Within PBE+U, SrZrO3 [Pm-3m] (at 12 GPa) is found to have a calculated E$_{g}$^dir of 3.679 eV. Within PBE, ScFeRh [Imma] is found to have an average volume per atom of 15.5 Å³/atom. Within PBEsol, GeSiN$_{2}$O [Cc, #9] ((001)-plane biaxial strain: +0.5%) is found to have a strain energy E$_{s}$ of 0.477 meV per atom and an average in-plane stress (tensile positive) of 1.331 GPa. Ta [Im-3m] (+1% biaxial strain in the (001) plane) was studied in PBEsol, where its calculated density equals 16.86 g/cc, its ⟨d$_{NN}$⟩ equals 2.851 Å, its shortest bond length from Ta to its first coordination sphere equals 2.851 Å, its maximum first-shell bond length around tantalum equals 2.851 Å and its lattice strain perpendicular to the (001) planes equals -1.232 %. Experimentally, unstrained Ta (cubic, Im-3m) has a density of 16.6 g/cm³. A sheet of ZrCl (+1.6% biaxial strain in its plane) was studied in r2SCAN, where its strain energy E$_{s}$ equals 4.831 meV per atom and its mean in-plane 2D stress (positive = tensile) equals 2.113 N/m. Ti$_{2}$WHfO$_{8}$ [Cm, #8] (under uniaxial strain of +4.5% in the [010] direction) was studied in r2SCAN, where its calculated band gap E$_{g}$ equals 0.00 eV. Within LDA, C14 Laves phase NbFe2 [P63/mmc] (-4.5% biaxial strain in the (0001) plane, other dimensions held) is found to have a calculated band gap E$_{g}$ of 0.00 eV. Within r2SCAN, Co$_{7}$Ta [P4/mmm, #123] is found to have a total magnetic moment per atom of 1.17 Bohr magnetons per atom. ordered Sn$_{0.25}$Ge$_{0.25}$Si$_{0.5}$O$_{2}$ [Imm2, #44] was studied in PBE, where its CBM effective mass equals 0.31 m₀. Within PBEsol, ordered BaZr$_{0.5}$Ti$_{0.5}$O$_{3}$ [Pmm2, #25] (under 2 GPa pressure) (remark: doubtful) is found to have a CBM effective mass of 0.88 m₀. galena (PbS) [Fm-3m] (+1.5% uniaxial strain along [001]) was studied in PET-OMat-S (machine-learned potential), where its average volume per atom equals 27.4 Å³/atom. When unstrained PbS (Fm-3m) is measured, the volume is 26.15 Å³/atom (diffraction). Within PBEsol, CaNaP [P$\bar{6}$2m, #189] is found to have a bulk modulus of 45 GPa. Within HSE06, Cs5Sr2Bi3 [I4/mmm] is found to have a calculated band gap E$_{g}$ of 0.38 eV. Within rVV10, RuNbSb [F$\bar{4}$3m, #216] (cell parameters taken from NbCoSb) is found to have a minimum optical phonon frequency ω$_{min}$ at the Γ point (imaginary modes negative) of 215.7 cm-1. Within vdW-DF-C09, SnPbBr$_{6}$ [P312, #149] (remark: without LO-TO splitting) is found to have a highest optical phonon frequency at Γ of 200 cm-1. Within PBE+U, CrRu$_{2}$Sr$_{3}$O$_{9}$ [Cmcm, #63] is found to have an average volume per atom of 12.6 Å³/atom. SnInCo$_{3}$S$_{2}$ [R$\bar{3}$m, #166] ((11$\bar{2}$0)-plane biaxial strain: +3%) was studied in rev-vdW-DF2, where its average volume per atom equals 16.6 Å³/atom. Within revPBE, orthorhombic perovskite TiBaO$_{3}$ ((100)-plane biaxial strain: -2.4%) (remark: without LO-TO splitting) is found to have a highest optical phonon frequency at Γ of 541 cm-1. Measurements on unstrained TiBaO3 (Amm2) find a highest zone-centre phonon of 532 cm⁻¹ (Raman scattering). K2NiF4-type SnBa$_{2}$O$_{4}$ ((001)-plane biaxial strain: +1.5%) was studied in rigid-ion Morse (force field), where its average volume per atom equals 16.7 Å³/atom. Experimentally, unstrained SnBa2O4 (I4/mmm) has a volume of 16.17 Å³/atom (diffraction). WHfN$_{2}$ [P$\bar{3}$m1, #164] was studied in PET-OMat-S (machine-learned potential), where its Hill-averaged shear modulus G$_{H}$ equals 181.3 GPa, its Hill-averaged Young's modulus equals 454.9 GPa, its elastic tensor component C$_{11}$ equals 479.4 GPa, its elastic tensor component C$_{12}$ equals 166.1 GPa, its elastic tensor component C$_{13}$ equals 222.5 GPa and its elastic tensor component C$_{33}$ equals 653.5 GPa. ordered Hf$_{0.5}$Zr$_{0.5}$N [P3m1, #156] was studied in PET-MAD-S 1.6 (machine-learned potential), where its transverse sound velocity v$_{t}$ of the polycrystalline aggregate equals 4.059 km/s and its Debye temperature derived from elastic moduli equals 586.0 K. weberite-type TaY$_{3}$O$_{7}$ [C222$_{1}$, #20] (under uniaxial strain of +1% in the [010] direction) was studied in PBEsol, where its average volume per atom equals 13.2 Å³/atom. In the lab, unstrained TaY3O7 (C2221) shows a volume of 13.17 Å³/atom (diffraction). Within r²SCAN+rVV10, SrSeO$_{3}$ [P2$_{1}$/m, #11] is found to have a calculated E$_{g}$^dir of 4.171 eV. Within PBE+D3(BJ), BiSeI [Pnma] is found to have an average volume per atom of 31.9 Å³/atom. As measured, it has a volume of 32.34 Å³/atom (293 K, diffraction). Within PBEsol, ordered Sn$_{0.5}$Si$_{0.5}$C [P3m1, #156] is found to have a minimum optical phonon frequency ω$_{min}$ at the Γ point (imaginary modes negative) of 82.69 cm-1 and an orientationally averaged electronic relative permittivity ε$_{r}$,∞ of 8.375. HgSiNP [P3m1, #156] (under uniaxial strain of +1.5% in the [11$\bar{2}$0] direction) was studied in PBE, where its length of lattice vector a equals 3.639 Å, its unit-cell edge length c equals 6.179 Å, its calculated density equals 6.352 g/cc, its ⟨d$_{NN}$⟩ equals 2.003 Å, its shortest bond length from N to its first coordination sphere equals 1.678 Å and its maximum first-shell bond length around nitrogen equals 1.678 Å. TiSnSr$_{2}$O$_{6}$ [P4/mmm, #123] (under 12 GPa pressure) was studied in PBEsol, where its average volume per atom equals 11.9 Å³/atom. Within SevenNet-l3i5 (machine-learned potential), NbHfSr$_{2}$O$_{6}$ [P4/mmm, #123] (remark: without LO-TO splitting) is found to have a highest optical phonon frequency at Γ of 703 cm-1. Within PBE, a 2D sheet of MoTiSeTe$_{3}$ is found to have a density of states within about 0.2 eV of the Fermi energy of 0.591 states/eV per atom. MgCdTe2 [P3m1] (+4.5% shear strain between [1-100] and [0001]) was studied in PBE, where its ⟨d$_{NN}$⟩ equals 2.830 Å, its shortest bond length from Mg to its first coordination sphere equals 2.818 Å and its maximum first-shell bond length around magnesium equals 2.835 Å. Within PBEsol, SnFe$_{2}$SrO$_{6}$ [P4/mmm, #123] is found to have a calculated band gap E$_{g}$ of 0.00 eV. Within PET-OMAD-S (machine-learned potential), tetragonal RuTa ((110)-plane biaxial strain: +2%) is found to have an average volume per atom of 15.7 Å³/atom. In experiments on unstrained RuTa (P4/mmm), the volume is 15.37 Å³/atom (diffraction).